Computed values

compound & space group & system & method & remark & result & experiment \\
\hline
Ag$_{2}$InSnSb$_{2}$ & R3m & -0.75% uniaxial strain along [0001] & DFT (r2SCAN) & - & lattice constant a 4.982 Å; lattice constant c 21.50 Å; density 7.469 g/cm³; mean distance to the nearest neighbour 2.844 Å; shortest distance from Ag to its first shell of neighbours 2.829 Å; longest distance from Ag to its first shell of neighbours 2.999 Å & - \\
SnSi$_{2}$ & C2/m & - & hybrid DFT (HSE06) & doubtful: it includes the strain energy of another functional's geometry & formation energy 0.11 eV/atom & - \\
TiWSi$_{2}$O$_{8}$ & Imm2 & - & HISS & doubtful: the cell and its end members may not have kept one structure & energy of mixing from WSiO4 and TiSiO4 in the I41md structure -59.38 meV/atom & - \\
SrMn2Sb2 & P-3m1 & - & DFT (r2SCAN) & not the ground state; doubtful: it relaxed to a cell whose proportions differ from the given one's by over 8%; without LO-TO splitting & highest zone-center phonon 178 cm-1 & - \\
CoPdCu$_{2}$N & P4/mmm & -4.5% biaxial strain in the (001) plane, other dimensions held & DFT (PBEsol) & doubtful & density of states within about 0.2 eV of the Fermi level 0.652 states/eV per atom; energy relative to the unstrained cell 71.10 meV/atom & - \\
Ca$_{2}$Rh$_{3}$Pt$_{2}$B$_{4}$ & Fmmm & - & SevenNet-0 (machine-learned potential) & - & formation energy -0.67 eV/atom & - \\
Sr$_{2}$LaTaO$_{6}$ & R-3 & on the lattice of Ba2LaTaO6 & B3LYP & - & calculated smallest direct gap 5.675 eV & - \\
CsCl-type ruthenium aluminide & - & -1.5% uniaxial strain along [111] & vdW-DF-cx & - & volume 13.2 Å³/atom & unstrained RuAl (Pm-3m): volume = 13.39 Å³/atom (diffraction) \\